DFT results

| formula | space group | case | experimental value | functional | result |
|---|---|---|---|---|---|
| B1 LiCl | - | - | band gap 9.5 eV (NaCl structure, approximate value) | DFT (PBEsol) | calculated band gap 6.31 eV |
| Zn2SeTe | P-4m2, no. 115 | - | ZnSe0.5Te0.5 (alloy, F-43m): band gap 2.12 eV | PBE0@PBE | calculated Eg^dir 2.599 eV |
| Zn2SSe | P-4m2 | +3% biaxial strain in the (001) plane | - | DFT (PBEsol) | Hill shear modulus 30.77 GPa; E_VRH 79.74 GPa; c11 113.9 GPa; c12 31.41 GPa; c13 53.93 GPa |
| Li2O | Fm-3m | at 2 GPa | Li2O (Fm-3m) at ambient pressure: band gap 8.0 eV (single crystal) | GW (G0W0@PBE) | calculated band gap 7.47 eV |
| TiN | - | -1% strain applied along the [111] axis | unstrained TiN (Fm-3m): volume 9.51 Å³/atom (diffraction) | MEAM (force field) | cell volume per atom 9.5 Å3/atom |
| TaCoCuAl | P4mm | - | - | r2SCAN meta-GGA | cell volume per atom 13.1 Å3/atom |
| antifluorite Rb2Se | Fm-3m, no. 225 | at 0.5 GPa | Rb2Se (Fm-3m) at ambient pressure: a = 8.01 Å (quoted from the D'Ans-Lax handbook); Rb2Se (cubic, Fm-3m) at ambient pressure: density 3.22 g/cm³ (298 K) | DFT (PBEsol) | lattice parameter a 7.868 Å; ρ 3.408 g/cm^3; ⟨dNN⟩ 3.407 Å; shortest bond length from Rb to its first coordination sphere 3.407 Å; longest Rb bond length in the first coordination shell 3.407 Å; volumetric strain -2.989 % |
| rutile ZnF2 | - | at 12 GPa | ZnF2 (P42/mnm) at ambient pressure: band gap 7.0 eV | HSE06@PBE | calculated Eg^dir 6.263 eV |